First-principles data

r²SCAN run on Rh2YO6 [P-31m] finished: cell volume per atom = 12 Å³ per atom
PBE run on VWC2 [P63/mmc] finished: cell volume per atom = 10 Å³ per atom
r2SCAN+rVV10 run on AlMn3RbO8 [R-3m] finished: cell volume per atom = 14 Å³ per atom
r2SCAN+U run on WV3Li2O8 [C2/m] finished: cell volume per atom = 11 Å³ per atom
r²SCAN run on Ca2Au4CdSn [Amm2] finished: cell volume per atom = 22 Å³ per atom
r²SCAN run on Ni2ZrAl [P63/mmc] finished: cell volume per atom = 14 Å³ per atom
r2SCAN+rVV10 run on Al3Fe2S7 [P1] finished: cell volume per atom = 21 Å³ per atom
PBE0 run on Fe2O5P [C2/c] finished: cell volume per atom = 11 Å³ per atom [measured: volume 11.10 Å³/atom (diffraction)]
PBE run on Na2(OH)Br [P21/m] finished: cell volume per atom = 21 Å³ per atom
r2SCAN+rVV10 run on InYb2Br5 [I4/mcm] finished: cell volume per atom = 28 Å³ per atom
r2SCAN+rVV10 run on LaBiOS2 [P21/m] finished: cell volume per atom = 23 Å³ per atom
PBE run on Si3B4O12 [R3] finished: cell volume per atom = 27 Å³ per atom
r²SCAN run on Cs2NpF6 [P-3m1] finished: cell volume per atom = 21 Å³ per atom
PBE run on Pr2Cr2Si4C [Cmmm] finished: cell volume per atom = 16 Å³ per atom
r2SCAN+U run on CuFeO5S [C2/c] finished: cell volume per atom = 11 Å³ per atom
r2SCAN+U+rVV10 run on ScFeZnO4 [R3m] finished: cell volume per atom = 11 Å³ per atom
r2SCAN+rVV10 run on NbFeTe3 [P2_1/m] finished: cell volume per atom = 27 Å³ per atom
rev-vdW-DF2 run on Al2HgTe4 [I-42m] finished: cell volume per atom = 32 Å³ per atom
r²SCAN run on CuPtLa [P6_3/mmc] finished: cell volume per atom = 22 Å³ per atom
r²SCAN run on Co2La2O3S2 [I4/mmm] finished: cell volume per atom = 16 Å³ per atom
r2SCAN+rVV10 run on NbIBr3 [P-1] finished: cell volume per atom = 31 Å³ per atom
r²SCAN run on Np2CsO7 [P4mm] finished: cell volume per atom = 18 Å³ per atom
r2SCAN+U run on Hf2NiSrO6 [C2/m] finished: cell volume per atom = 15 Å³ per atom
r²SCAN run on Ga6Ce [P4/nbm] finished: cell volume per atom = 20 Å³ per atom [measured: volume 20.07 Å³/atom (diffraction)]
r2SCAN+rVV10 run on BaAl3(HPO4)(PO4)(OH)6 [Cm] finished: cell volume per atom = 9 Å³ per atom
HSEsol run on In2CaP2 [P6_3/mmc] finished: cell volume per atom = 24 Å³ per atom [measured: volume 24.39 Å³/atom (90 K, diffraction)]
r²SCAN run on Zr3SrBa2O9 [P6_3/m] finished: cell volume per atom = 15 Å³ per atom
r²SCAN run on NaMn3Fe2S6 [C2] finished: cell volume per atom = 21 Å³ per atom
PBE run on Co2ThGe2 [I4/mmm] finished: cell volume per atom = 17 Å³ per atom
r²SCAN run on GdNi4Cd [F-43m] finished: cell volume per atom = 14 Å³ per atom
r²SCAN run on MoRa3O6 [R-3] finished: cell volume per atom = 18 Å³ per atom
r2SCAN+U run on Co2O5P [I4_1/amd] finished: cell volume per atom = 11 Å³ per atom